Compound; Space group; Case; Functional; Remark; Calculated electronic band gap [eV]; experiment
ZnMgCdSSe2; Cc, no. 9; +0.75% uniaxial strain along [010]; optB88-vdW; -; 1.48; -
Mg2Sb3As; C2, no. 5; -; optB86b-vdW; -; 0.69; -
Ga2SeTe2; Imm2, no. 44; +2% biaxial strain in the (001) plane; LC-ωPBE; -; 6.39; unstrained Ga2SeTe2 (defect zincblende, vacancies without long-range order, F-43m): band gap 1.27 eV (optical transmission and reflectance)
Al2InNP2; I-4m2, no. 119; -1.5% uniaxial strain along [001]; DFT-r2SCAN; -; 0.81; -
GeSiC; Imm2, no. 44; +3% uniaxial strain along [100], other dimensions held; optB88-vdW; -; 0.18; -
InNiMg; I4mm, no. 107; -; DFT-r2SCAN; -; 0.00; -
Hg2SSe; R3m, no. 160; on the lattice of Cd2SSe; optPBE-vdW; -; 0.00; -
Co2GeS4; I-42m, no. 121; -; DFT-HSE06; -; 2.86; -
In2B3P5; Imm2; on the lattice of Ga2B3P5; SCAN; -; 0.00; -
Cs4Br3I; Cmmm, no. 65; -; DFT-r2SCAN; -; 4.55; -
ZnVHf; P4/nmm, no. 129; -; DFT-HSE06; -; 0.00; -
Ta2Sr2O7; Cmcm, no. 63; at 10 GPa; RS-DDH; -; 5.04; Ta2Sr2O7 (Cmcm) at ambient pressure: band gap 4.6 eV (powder)
SnBe2SiP4; I-4, no. 82; -; GW (G0W0@r2SCAN); -; 1.83; -
OF2; I4_1/amd, no. 141; at 1 GPa; DFT-r2SCAN; -; 3.87; -
Ag2CaSe2; P-3m1, no. 164; -; DD-r2SCANH; -; 1.79; -
ZrGe2; Cmcm; -; DFT-PBEsol; -; 0.00; band gap 0 eV (oC12 (ZrSi2), a metal, no gap)
CrHf2N; P6_3/mmc, no. 194; -; r2SCAN+SOC; not the ground state; 0.00; -
Sn4Hg2Se5Te; P3m1, no. 156; -; DFT-r2SCAN; -; 0.00; -
InAl2Co4Ge; Pmmm, no. 47; -; HSEsol; -; 0.00; -
SnCdLi2S4; I-42m, no. 121; -1.5% biaxial strain in the (001) plane; PBEsol+D3(BJ); -; 1.94; unstrained SnCdLi2S4 (orthorhombic, Pmn21): band gap 3.26 eV
SnSr2O4; Cmce, no. 64; -; DFT-PBEsol; -; 2.98; optical gap 4.6 eV (roughly, at an unstated temperature, by optical absorption)
Pr2CoCu3B4; C222; -; DFT-HSE06; -; 0.00; -
CsInTe2; I-4m2; -; WC; -; 0.55; CsInTe2 (I4/mcm): band gap 2.16 eV
Zn2Mg3S5; R3m, no. 160; on the lattice of Cd3Zn2S5; DFT-r2SCAN; -; 2.75; -
GeSn2Se6; C2/m; -; r2SCAN+rVV10; -; 0.51; -
PtNb2; I4/mcm, no. 140; at 9 GPa; DFT (LDA); -; 0.00; PtNb2 (P42/mnm) at ambient pressure: band gap 0 eV (a metal, no gap)
BiIrTe; P2_13, no. 198; -; DFT-HSE06; -; 0.96; -
Ga3InP4; P3m1, no. 156; -; TM; -; 1.02; -
SnSTe; P6_3mc, no. 186; +2% uniaxial strain along [1-100], other dimensions held; HSE06+D3(BJ); -; 0.00; -
AlGa2InP4; P-42m, no. 111; on the lattice of InGa2AlAs4; TASK; -; 2.01; -
CaTe; F-43m, no. 216; -; DFT-HSE06; -; 3.85; CaTe (Fm-3m): optical gap 4.1 eV
Cs2Sb2STe2Se; P1, no. 1; -; AM05; -; 1.28; -